We ran DFT (PBEsol) on the (010) NbW2Mo2 surface in Fmm2, no. 42 (4.5 Å thick layer) and found that its density of states within about 0.2 eV of the Fermi level is 0.949 states/eV per atom.
When the Zr_Hf defect in HfO2 in Pca2_1, no. 29 (25% Zr substitution) is calculated with HSE03, the calculated widest gap near the Fermi level is 5.401 eV and the calculated gap between filled and empty levels is 5.401 eV. When undoped HfO2 (phase not stated) is measured, the band gap is 5.9 eV.
We ran DFT (LDA) on Li2N2S3O3 in C2, no. 5 and found that its volume is 12.6 Å³/atom.
When the Ni_Co defect in fluorite-type CoSi2 in Fm-3m, no. 225 (1 out of 8) is calculated with r2SCAN+rVV10, the density of states within about 0.4 eV of the Fermi level is 0.306 states/eV per atom.
We ran DFT (LDA) on Pb substituting for In (site 1 of 4) in In4P3As in P1 (1 in 16) (remark: doubtful) and found that its net spin moment of the cell is 0.000 μB and its largest spin moment on one atom is 0.000 μB.
We ran r2SCAN+rVV10 on a sheet of TaTe2 in R-3m (3 layers) and found that its density of states within about 0.2 eV of the Fermi level is 0.587 states/eV per atom.
When the neutral As_i defect in InGa4AlAs6 in P3m1, no. 156 (pure-element reservoirs, 36-atom supercell) is calculated with DFT (PBEsol), the defect formation energy is 2.35 eV.
We ran hybrid DFT (HSE06) on the (100) ordered PbS0.5Se0.5 surface in P4/nmm, no. 129 (4.3 Å thick layer) and found that its calculated smallest direct gap is 2.390 eV. As measured, bulk PbS0.5Se0.5 (alloy, Fm-3m) has a band gap of 0.33 eV (300 K).
When WSSe in P-3m1, no. 164 is calculated with DFT (LDA), the hole mass (harmonic mean over directions) is 0.804 m_e.
We ran DFT (LDA) on the neutral V_Al defect (site 1 of 3) in Ga4Al3As7 in Cm, no. 8 (cell size N_atoms = 42) and found that its calculated widest gap near the Fermi level is 0.433 eV and its calculated gap between filled and empty levels is 0.000 eV.
We ran DFT (r2SCAN) on fcc Pd and found that its Drude plasma energy (mean over directions) is 7.281 eV and its resistivity times mean free path, ρλ (mean over directions) is 4.468 10⁻¹⁶ Ω m². Experiment gives it a plasma energy of 6.5 eV (crystalline, Drude range up to 0.16 eV, damping 0.16 eV, optical).
We ran optB88-vdW on the (110) B2 FeRh surface in Pm-3m, no. 221 (12.8 Å thick layer) and found that its net moment is 2.12 μB/atom.
We ran r2SCAN+D3(BJ)-ATM+SOC on the neutral V_Si defect (site 4 of 6) in ordered Hf0.25Zr0.25Ti0.5Si2 in Amm2, no. 38 (cell size N_atoms = 36) and found that its density of states within about 0.4 eV of the Fermi level is 0.267 states/eV per atom.
We ran DFT (PBE) on the (001) surface of MoPt2-type VPt2 in Immm (16.8 Å film) and found that its surface energy is 2.19 J/m2.
We ran DFT (PBEsol) on the (11-20) GeSiC surface in P3m1, no. 156 (5.0 Å thick layer) and found that its density of states within about 0.2 eV of the Fermi level is 0.247 states/eV per atom.
We ran DFT (PBEsol) on the (11-20) ordered Sn0.5Ge0.25Si0.25 surface in P3m1, no. 156 (4.3 Å thick hydrogen-passivated film) and found that its electron affinity is 2.97 eV.
When a neutral Bi interstitial in Li2NbBiO6 in R3 (40-atom cell) is calculated with DFT (PBE), the net spin moment of the cell is 1 μB and the largest spin moment on one atom is 0.160 μB.
We ran DFT (PBEsol) on the (11-20) ordered Si0.5Ge0.25Sn0.25 surface in R3m, no. 160 (4.1 Å thick hydrogen-passivated film) (remark: doubtful: it includes the strain energy of another functional's geometry) and found that its surface energy relative to the bulk and H2 molecules is 0.193 J/m².
When the Al_Si defect (site 3 of 6) in Si6CGe5 in Cm, no. 8 (1 out of 18) is calculated with DFT (LDA), the density of states within about 0.4 eV of the Fermi level is 0.117 states/eV per atom.
When CaZnPI in R3m is calculated with HSE06@PBE, the calculated widest gap near the Fermi level is 2.502 eV and the calculated gap between filled and empty levels is 2.502 eV.
We ran PBE0 on the As_S defect (site 2 of 2) in ordered In0.75Ga0.25Se0.5S0.5 in P3m1, no. 156 (1 out of 8) (remark: doubtful) and found that its net spin moment of the cell is 0.500 μB and its largest spin moment on one atom is 0.128 μB.
We ran DFT (PBE) on Pb substituting for Sn (next to 6 Au) in Au5InSn6 in C2/m (8.33% Pb) and found that its density of states within about 0.4 eV of the Fermi level is 0.414 states/eV per atom.
When a (100) film of WMoSi4 (about 9 Å thick ({110} on the underlying tetragonal axes), with Ta for the outermost Mo) is calculated with vdW-DF-cx, the density of states within about 0.2 eV of the Fermi level is 0.531 states/eV per atom.
When the neutral V_P defect in BP in P6_3/mmc, no. 194 (cell size N_atoms = 48) is calculated with rVV10 (remark: doubtful: the moment doesn't fit the electron count, so bands are partly filled on this k-mesh), the net spin moment of the cell is 0.560 μB and the largest spin moment on one atom is 0.040 μB.
When bridgmanite (MgSiO3) in Pnma is calculated with DFT (PBEsol), the calculated smallest direct gap is 6.112 eV. In experiments on MgSiO3 (enstatite, Pbca), the band gap is 8.8 eV (300 K, normal-incidence specular reflectance).
We ran SevenNet-0 (machine-learned potential) on the neutral V_Cl defect in a sheet of CdCl2 (36-site supercell, μ_Cd at the Cd-rich limit) and found that its defect formation energy is 0.05 eV.
We ran AM05 on the (10-10) CrF3 surface in R-3c, no. 167 (7.1 Å thick layer) and found that its net moment is 0.75 μB/atom.
We ran DFT (PBEsol) on the (001) cristobalite-type GeO2 surface in P4_12_12, no. 92 (18.0 Å thick layer) and found that its calculated smallest direct gap is 2.087 eV. Measurements on bulk GeO2 (rutile, P42/mnm) find a band gap of 4.6 eV.
When the (110) MoN surface in I4/mmm, no. 139 (8.0 Å thick layer) is calculated with DFT (PBE), the work function is 3.83 eV. In experiments on MoN (phase not stated), the work function is 5.33 eV (capacitor top electrode material).
We ran DFT (r2SCAN) on the Hg_In defect in InGa3Al2N6 in P-4m2, no. 115 (1 out of 4) and found that its substitution energy is 3.35 eV.
When layered LiNbO2 is calculated with hybrid DFT (HSE06), the calculated band gap is 2.41 eV.
When the Zn_Ga defect in a sheet of ordered In0.5Ga0.5Te (1 out of 9) is calculated with DFT (PBEsol), the work function is 5.08 eV.